DFT results

Pt3Au6ZnHg2 (space group Cmm2) by r²SCAN → volume 17 Å³ per atom
Ba$_{2}$GeTe$_{5}$ (space group Cm, No. 8) by r²SCAN → volume 39 Å³ per atom
Ru$_{2}$CuAl (space group Fm$\bar{3}$m, No. 225) by GAM → volume 13 Å³ per atom
SbNTe (space group P2$_{1}$/c, No. 14), +2% biaxial strain in the (001) plane by rVV10 → volume 35 Å³ per atom
InAl3N3Sb (space group Pm) by GGA-PBEsol → volume 16 Å³ per atom
Ti4InSnC2 (space group P-6m2) by PET-MAD-S 1.6 (machine-learned potential) → volume 15 Å³ per atom
Zr$_{2}$Ti$_{4}$CuAgN$_{2}$ (space group I4/mmm, No. 139) by r²SCAN → volume 15 Å³ per atom
CsCl-type NiAl by BEEF-vdW → volume 12 Å³ per atom [measured: volume = 11.96 Å³/atom (diffraction)]